DFT results

rev-vdW-DF2 gives WMoTe4 (Cm) (under uniaxial strain of -0.8% in the [010] direction) a V/N of 25.5 Å^3/atom.
GFN1-xTB (tight binding) predicts that rhombohedral WS2 has a V/N of 16.9 Å^3/atom. Measurements on it find a volume of 17.74 Å³/atom (diffraction).
PBEsol predicts that dyscrasite (Ag3Sb) (Pmm2) ((001) biaxial strain, ε = +1%) has a V/N of 19.0 Å^3/atom. Measurements on unstrained Ag3Sb (Pmm2) find a volume of 18.93 Å³/atom (diffraction).
LDA predicts that MgGe3Cd2O6 (P4mm) (at 3 GPa) has an effective mass of electrons of 1.58 mₑ.
PBE gives AuAlSb4O12 (P2/m) ((010) biaxial strain, ε = +1.6%) a unit cell dimension a of 4.645 Å, a cell parameter along the b axis of 9.209 Å, a c-axis lattice parameter of 5.331 Å, a density ρ of 6.575 g cm⁻³, an average nearest-neighbour interatomic distance of 2.034 Å and a shortest O–neighbor distance in the first coordination shell of 1.971 Å.
HSE06@PBE gives Y2SSe2 (P-6m2) ((0001) in-plane biaxial strain of +2%, no out-of-plane cell relaxation) a computed band gap Eg of 1.89 eV.
PBEsol+D3 gives an atomically thin sheet of Sb2OS2 (uniaxially strained in-plane by +2.4%, normal to a shortest lattice vector) a conduction band minimum below the vacuum level of 3.46 eV.
PBEsol predicts that PtCu3Al4 (P4/mmm) (+3% biaxial strain in the (001) plane) has an ε⊥ (normal to the (001) plane) of -3.472 %.
PET-OMAD-S (machine-learned potential) predicts that WS3 (Pm-3m) ((111) biaxial strain, ε = -1.2%) has a ΔE vs. the undeformed cell of 2.069 meV/atom and a ⟨σ∥⟩ (tension positive) of -1.106 GPa.
r2SCAN predicts that Pd7Se2 (P21/c) has a V/N of 15.9 Å^3/atom. Measurements on Pd7Se2 (P21/c) find a volume of 15.45 Å³/atom (diffraction).
rev-vdW-DF2 gives a sheet of SnSe2 (remark: without LO-TO splitting) a highest optical phonon frequency at Γ of 245 cm^-1.
SevenNet-0 (machine-learned potential) predicts that HfCoSi (F-43m) has a V/N of 16.0 Å^3/atom.
MACE-MPA-0 (machine-learned potential) predicts that Mg4SnSiO8 (P2/m) has a minimum optical phonon frequency ω_min at the Γ point (imaginary modes negative) of 118.7 cm^-1.
GW (G0W0@PBE) predicts that SnPtS4 (P2/m) ((100) biaxial strain, ε = -1%) has a computed minimum direct band gap of 2.003 eV.
r2SCAN predicts that Zr3Mo3C2N4 (P3m1) has a V/N of 11.4 Å^3/atom.
PBEsol gives PdNi3GeSi3 (Pm) ((100) biaxial strain, ε = -0.75%) a V/N of 12.8 Å^3/atom.
LAK gives HfRhGe (P-62m) (at 2 GPa) a V/N of 16.7 Å^3/atom.
CHGNet 0.3.0 (machine-learned potential) gives SnGeSe2 (R-3m) ((0001) biaxial strain, ε = +2.4%) a V/N of 25.3 Å^3/atom.
PBE+D3(BJ) predicts that SbB2As3 (P-3m1) has a V/N of 17.5 Å^3/atom.
MACE-MPA-0 (machine-learned potential) gives BaMgPt6O8 (Pm-3) a ΔHf of -1.06 eV per atom.
MACE-MPA-0 (machine-learned potential) gives PdFe2CoNi8 (P4/mmm) an elastic constant C44 of 129.1 GPa.
PBEsol gives KCuVN2 (P-4m2) a magnetization M of 0.17 μ_B/atom.
vdW-DF-cx gives NbTi3O8 (P2/m) a V/N of 10.8 Å^3/atom.
PBEsol predicts that Pb2HfTiO6 (Pmm2) has a unit cell dimension a of 4.015 Å, a cell parameter along the b axis of 7.935 Å, a c-axis lattice parameter of 4.179 Å, a density ρ of 9.189 g cm⁻³, an average nearest-neighbour interatomic distance of 2.041 Å and a shortest Pb–neighbor distance in the first coordination shell of 2.489 Å.
r2SCAN predicts that Ba2HfTiO6 (P4/mmm) (remark: doubtful: the cells may differ in a second way, such as a distortion that only some of them made, so their differences needn't come from the stated change) has a V/N of 13.6 Å^3/atom.
MACE-MPA-0 (machine-learned potential) predicts that Rb5Cl4I (P4/mmm) (at 1 GPa) (remark: without LO-TO splitting) has a highest optical phonon frequency at Γ of 181 cm^-1.
rigid-ion Morse (force field) predicts that TiSiO4 (F-43m) has a G_Hill of 34.41 GPa, an E_VRH of 93.37 GPa and a highest phonon frequency at q = 0 for the cell used in the calculation of 1057 cm^-1.
PBEsol+D3(BJ) predicts that a sheet of BiSbTe3 (+0.5% biaxial strain in its plane) has a conduction band minimum below the vacuum level of 4.24 eV.
PBEsol gives In3GaTe4 (I422) (under uniaxial strain of -0.8% in the [001] direction) an average Poisson strain of 0.233 %.
LDA predicts that AlB3N4 (P-6m2) (at 6 GPa) has an effective mass of electrons of 0.42 mₑ.
PBE predicts that Ni3Cu3Sn2 (R-3m) (at 10 GPa) has a V/N of 12.9 Å^3/atom.
PBE gives GaAl2PAs2 (I-4m2) a unit cell dimension a of 4.005 Å, a c-axis lattice parameter of 16.95 Å, a density ρ of 3.719 g cm⁻³ and an average nearest-neighbour interatomic distance of 2.440 Å.